Simulation summary

Formula  Symmetry  Case  Method  Remark  Result  expt.
Ga₅AlPAs₅  P3m1  -  SevenNet-0 (machine-learned potential)  without LO-TO splitting  highest optical phonon frequency at Γ 333 cm-1  -
CsYAg₈  C2/m  -  PBE  -  enthalpy of formation 0.03 eV per atom  -
Fe₄O₃S₃  R32  -  PBEsol  not the ground state  net spin moment 0.97 μB per atom  -
SnNbH₄  R3̄m  -  r2SCAN  -  electronic DOS in a window of about ±0.2 eV centered on the Fermi energy 0.401 states/eV per atom  -
CaZn2Sb2  P-3m1  at 1.5 GPa  r2SCAN  -  calculated minimum direct band gap 0.171 eV  CaZn2Sb2 (P-3m1) at ambient pressure: band gap = 0.26 eV (polycrystal, thermal gap from the Seebeck maximum)
FeNi₃S₈  R3̄  -  PBEsol  -  calculated electronic band gap 0.00 eV  -
Ge₂ZnO₃  C2/m  -  r2SCAN  -  V/N 13.6 Å³/atom  -
PbRu₃O₈  C2/m  -  PBEsol  -  V/N 11.3 Å³/atom  -
InYAlN₃  Cm  -  PBE  -  CBM effective mass 0.21 m_e  -
21R-SiC  -  -  PET-MAD-S 1.6+D3(BJ) (machine-learned potential)  -  V/N 10.2 Å³/atom  SiC (P3m1): volume = 10.35 Å³/atom (diffraction)
BaHfIr₆Si₄  P6/mmm  -  r2SCAN  doubtful  electronic DOS in a window of about ±0.4 eV centered on the Fermi energy 0.320 states/eV per atom  -
TaW₂  Fmmm  -  PBE  -  polycrystalline shear wave velocity 2.459 km/s; Debye temperature (elastic) 320.5 K  -
MgSnS₂  -  two-dimensional structure, uniaxial Δa/a_0 = +4% at fixed transverse dimensions, with a the shortest lattice vector  r2SCAN  -  mean nearest-neighbour distance 2.495 Å; thickness between the outermost atoms 4.607 Å; shortest Mg–neighbor distance in the first coordination shell 2.353 Å; distance from magnesium to the furthest atom in its first coordination sphere 2.360 Å  -
Mg6CdZnO8  P4/mmm  -  PET-MAD-S 1.6 (machine-learned potential)  -  V/N 10.0 Å³/atom  -
LaNbS₄  Cm  -  PBE+D3(BJ)  -  lattice parameter along the a axis 11.51 Å; unit-cell parameter b 3.603 Å; lattice constant c 6.704 Å; ρ 4.424 g/cm^3; mean nearest-neighbour distance 2.502 Å; β (conventional cell) 103.4 degrees  -
Ir3PdGeSi3  Pm  -  PET-OMat-S (machine-learned potential)  -  enthalpy of formation -0.59 eV per atom  -
LaTi₂SbO₆  Cm  P = 4 GPa  PBEsol  -  distance from antimony to the furthest atom in its first coordination sphere 2.210 Å; change in cell volume -3.099 %  -
Lu2AgTl  Fm-3m  at 1.5 GPa  optB88-vdW  -  V/N 23.5 Å³/atom  -
Hf₂Si₄C₃Ge₃  P3m1  -  PET-OMAD-S (machine-learned potential)  -  lowest zone-centre optic mode frequency (negative when imaginary) 34.89 cm-1  -
double perovskite MgLa₂TiO₆  -  shear strain of +0.75% between the [010] and [100] directions  LDA  doubtful  directionally averaged hole effective mass (harmonic mean) 1.151 m_e  -
GaB₃N₂P₂  Cm  -  GFN1-xTB (tight binding)  without LO-TO splitting  highest optical phonon frequency at Γ 873 cm-1  -
NaAuH2O2  Pm  at 4 GPa  PBE  -  calculated electronic band gap 0.00 eV  -
AgInV2O6  P4/mmm  -  PET-OMat-S (machine-learned potential)  -  V/N 11.5 Å³/atom  -
Bi2FeAlO6  Pmm2  -  rev-vdW-DF2  not the ground state  V/N 12.8 Å³/atom  -